When the (001) B20 CrSi surface (t_film = 9.1 Å) is calculated with PBE (remark: doubtful: it includes the strain energy of another functional's geometry), the surface formation energy is 2.2 J/m^2. When the (100) Te₂Se surface (C2) (t_film = 18.0 Å) is calculated with PBEsol, the ⟨d_NN⟩ is 2.664 Å, the extent of the slab's atomic coordinates along the surface normal is 16.43 Å and the closest atom–atom distance is 2.585 Å. When SnGeSi6O16 (C2/m) is calculated with SevenNet-l3i5 (machine-learned potential), the formation enthalpy is -2.3 eV per atom. We ran MACE-MPA-0+D3(BJ) (machine-learned potential) on a neutral Ge-on-Si antisite (6-fold site) in GeSi5N8 (R-3m) (28-atom cell, from the pure elements) and found that its formation enthalpy is 2.9 eV. We ran WC on the (100) Ti₂SiGe surface (C2/m) (t_film = 8.7 Å) and found that its electronic density of states near the Fermi level (within about 0.2 eV) is 0.734 states/eV per atom. As measured, Bi2O2Se (I4/mmm) has an ionisation energy of 5.1 eV (n-type, valence band level). We ran PBE0@PBE on the (101) Bi₂O₂Se surface (I4/mmm) (t_film = 11.1 Å) and found that its VBM depth below vacuum is 5.5 eV. When a neutral vacant Al site (next to 8 Al, 2 Nb and 2 Ta) in Al₆NbTa (C2/m) (supercell of 24 atoms) is calculated with PBEsol, the electronic density of states near the Fermi level (within about 0.4 eV) is 0.360 states/eV per atom. When In2O3 (Ia-3) is measured, the electron affinity is 4.45 eV. When the (0001) surface of corundum-type In2O3 (R-3c) (4.9 Å film) is calculated with revPBE, the electron affinity (EA) is 4.1 eV. When the (10-10) surface of Ag2Ga (P-62m) (6.8 Å film) is calculated with PBE (remark: doubtful), the electronic density of states near the Fermi level (within about 0.2 eV) is 0.426 states/eV per atom. When a substitutional Cd impurity at the Ga site in GaInAsSb (R3m) (sublattice concentration 1/7) is calculated with LDA, the electronic density of states near the Fermi level (within about 0.4 eV) is 0.138 states/eV per atom. When Ta₂ScYO₈ (P2) is calculated with HSE06, the theoretical largest eigenvalue gap in the neighborhood of the Fermi level is 5.816 eV and the theoretical HOMO-LUMO gap is 5.816 eV. We ran r2SCAN+D4 on a neutral S vacancy in SrCaSTe (R3m) (28-atom cell, from the pure elements) (remark: doubtful: it includes the strain energy of another functional's geometry) and found that its formation enthalpy is 5.4 eV. We ran optB88-vdW on Mg₂GeSnN₄ (Pc) and found that its conduction-band effective mass is 0.19 m₀. We ran PBEsol on the (11-20) surface of GeSi3 (P3m1) (7.7 Å film, hydrogen-capped) and found that its theoretical band-gap energy is 1.6 eV. In the lab, Te (P3121) shows a vacancy formation energy of 0.8 eV (single crystal, approximate, from quenched-in acceptor concentration attributed to vacancies, quenching). When the neutral vacancy in trigonal Te (27-site supercell, all Δμ = 0 relative to the elemental phases) is calculated with PBE (remark: doubtful: it includes the strain energy of another functional's geometry), the formation enthalpy is 0.3 eV. When the (100) surface of TiZrO4 (P-421m) (4.8 Å film) is calculated with PBE, the electron affinity (EA) is 4.2 eV. We ran PBE on a substitutional Zn impurity at the Sn site in yuanjiangite (SnAu) (sublattice concentration 1/16) and found that its substitution energy is 0.3 eV. We ran LDA on GaScN₂ (Pmmn) (remark: doubtful: it includes the strain energy of another functional's geometry) and found that its formation enthalpy is -1.3 eV per atom. Experiment gives undoped GeO2 (rutile, P42/mnm) a band gap of 4.68 eV (10 K, optical absorption). We ran HSE06@PBE on a substitutional Al impurity at the Ge site in alpha-cristobalite GeO₂ (P4₁2₁2) (sublattice concentration 1/8) and found that its theoretical largest eigenvalue gap in the neighborhood of the Fermi level is 4.579 eV, its theoretical HOMO-LUMO gap is 0.645 eV, its net μ_spin per cell is 1 μ_B and its maximum local spin moment is 0.121 μ_B. We ran PBEsol on NbTa₂C₃ (Immm) and found that its lowest zone-centre optic mode frequency (negative when imaginary) is 126.1 cm^-1. We ran BLYP on a (100)-oriented surface of lautite (CuAsS) (t_film = 11.3 Å) and found that its theoretical E_g^dir is 0.277 eV. We ran PBEsol on a (0001) slab of AlZr₃ (~10 Å thick, outermost Zr replaced by Na) and found that its electronic density of states near the Fermi level (within about 0.2 eV) is 0.926 states/eV per atom. We ran PBEsol on the (010) MnMo surface (Cmmm) (t_film = 8.5 Å) and found that its surface formation energy is 2.9 J/m^2. We ran LDA on Ni₃CoZr₂Si₄ (C222) and found that its magnetic moment per atom is 0.1 μB per atom.